BiCoC3O3 (I41/amd): calculated and measured properties

Volume: lab: 17.93 Å³/atom (diffraction) | calculated: r2SCAN+rVV10 16.55 Å³/atom